Simulation summary

Calculations on Li6CTe in P-6m2 with PBEsol yield a volume per atom of 15.0 Å³ per atom.

Calculations on Zn₃S₂Se in Cm (under uniaxial strain of -2.4% in the [100] direction) with r2SCAN yield a volume per atom of 20.4 Å³ per atom.

Calculations on TaVO₅ (tantalum vanadium oxide) in P4/nmm with PBE yield a volume per atom of 13.5 Å³ per atom. When TaVO5 (Pnma) is measured, the volume is 16.19 Å³/atom (diffraction).

With GFN1-xTB (tight binding), we obtain for ZrTi4N5 in I4/m (+2.4% uniaxial strain along [100]) a volume per atom of 9.4 Å³ per atom.